Formula, Space group, Case, experiment, Method, Result
brucite Mg(OH)2, P-3m1, -, -, B3LYP, top Γ-point phonon frequency ν_max with the long-range dipole-dipole (LO-TO) correction 3883 cm-1
InYO₃, P6₃cm, -, -, PBE0, electronic contribution to the dielectric constant 3.77
LiSrAlF6, P-31c, -, optical gap = 10.4 eV (optical absorption edge), HSE06, theoretical smallest valence-to-conduction band separation at the same k-point 9.72 eV
demicheleite-(Br) (BiSBr), -, -, "a = 8.02, b = 4.01, c = 9.7 Å (diffraction, on the paper's own axes)", vdW-DF3-opt2, a-axis lattice constant 8.185 Å; b-axis lattice constant 4.063 Å; c-axis length 9.781 Å
CaZnOS, P63mc, on the r2SCAN structure, band gap = 3.7 eV (experimental value quoted from Sambrook et al. 2007), QSGW with the vertex, theoretical electronic band gap 4.8 eV
CuAu-I-type PtMn, -, -, volume = 14.66 Å³/atom (diffraction), BLYP, volume per atom 15 Å³/atom
VAg₂I₃O₁₁, Pbca, -, -, r²SCAN+D3, formation energy -0.8 eV per atom
Sn₂LiAs₂, R3̄m, -, -, rVV10, volume per atom 25 Å³/atom
half-Heusler SnIrMn, -, -, volume = 19.69 Å³/atom (diffraction), vdW-DF3-opt2, volume per atom 19 Å³/atom
aragonite CaCO3, Pnma, -, volume = 11.35 Å³/atom (diffraction), revPBE, volume per atom 12 Å³/atom
TaGa₃Ca₃Si₂O₁₄, P321, -, volume = 12.35 Å³/atom (diffraction), r²SCAN, volume per atom 12 Å³/atom
ZnAs, Pbca, -, -, vdW-DF3-opt2, formation energy -0.1 eV per atom